PdNi2Ga (P4/mmm), -1.6% biaxial strain in the (110) plane by revTPSS → magnetic moment 0.20 μB/atom
FrGaO2 (I-42d), -3.6% biaxial strain in the (001) plane, other dimensions held by HSE12 → calculated smallest direct gap 5.494 eV
Cu$_2$CoI$_4$ (I$\bar{4}$2m, no. 121) by HSE → volume 32.4 Å³/atom
ordered In$_{0.4}$Ga$_{0.4}$Al$_{0.2}$As (I$\bar{4}$m2, no. 119) by PET-OMat-S (machine-learned potential) → elastic constant C44 40.54 GPa, Poisson's ratio (Hill average) 0.264, Vickers hardness (empirical estimate) 4.717 GPa, longitudinal speed of sound in a polycrystal 4.444 km/s, transverse speed of sound in a polycrystal 2.518 km/s, elastic Debye temperature 281.5 K
LiYTe2 (R3m) by HSE06+D3(BJ) → calculated smallest direct gap 2.742 eV, hole mass (harmonic mean over directions) 0.907 m_e
ilmenite-type MgGeO$_3$ (R$\bar{3}$, no. 148) by optPBE-vdW → volume 10.1 Å³/atom [measured: volume 9.67 Å³/atom (diffraction)]
Ba$_3$Bi$_2$O$_8$ (R$\bar{3}$m, no. 166) by HSE → calculated band gap 2.93 eV
WTiMoS$_6$ (P3m1, no. 156) by GFN1-xTB (tight binding) (remark: doubtful: it relaxed to a cell whose proportions differ from the given one's by over 8%) → bulk modulus 57 GPa